We ran rVV10 on C₈H₁₆N₂O₈S₂ (space group P-1, no. 2) (at a pressure of 4.5 GPa) and found that its volume is 8 Å³/atom. Experiment gives C8H16N2O8S2 (P-1) at ambient pressure a volume of 9.32 Å³/atom (295 K, diffraction). When NiPdZn10 (space group Imm2) (+0.75% uniaxial strain along [010]) is calculated with DFT (PBEsol), the volume is 13 Å³/atom. When Ca6As3P (space group Cm) is calculated with DFT-LDA, the computed smallest direct gap is 1.412 eV. When Cs₂CrClBr₅ (space group I4mm, no. 107) ((001) plane strained biaxially by +2.4%) is calculated with rev-vdW-DF2+U, the density of states within about 0.2 eV of the Fermi level is 1.311 states/eV per atom, the spin polarisation near the Fermi level is 17.78 % and the largest spin moment on one atom is 3.128 μB. When K3AsP2 (space group C2/c) is calculated with HSE06 hybrid DFT, the computed band gap is 1.2 eV. We ran PET-OMat-S (machine-learned potential) on CrRu₂ (space group C2/m, no. 12) ((001) plane strained biaxially by -2.4%) and found that its energy relative to the unstrained cell is 24.80 meV/atom and its mean in-plane stress, positive in tension is -13.31 GPa. We ran HSE06 hybrid DFT on GeBi2Te4 (space group R-3m) (-2.4% uniaxial strain along [11-20]) and found that its computed band gap is 1.0 eV. As measured, unstrained GeBi2Te4 (R-3m) has a band gap of 0.23 eV. When Bi₃SbSeTe₅ (space group R3m, no. 160) is calculated with rev-vdW-DF2, the formation energy is -0.2 eV/atom. We ran r2SCAN meta-GGA on BaNiCl₆ (space group R-3m, no. 166) (at a pressure of 4 GPa) and found that its median energy of the optical transitions is 1.559 eV. We ran DFT-LDA on CoNiCuAl₂ (space group P3m1, no. 156) (at a pressure of 6 GPa) and found that its density of states within about 0.2 eV of the Fermi level is 0.539 states/eV per atom. We ran B1WC on C₈H₁₂S₄ (space group P-1, no. 2) (at a pressure of 3 GPa) and found that its computed band gap is 2.5 eV. When RhMnNi2Se8 (space group C2/m) (at 4 GPa) is calculated with r2SCAN+rVV10 (remark: not the ground state), the volume is 18 Å³/atom.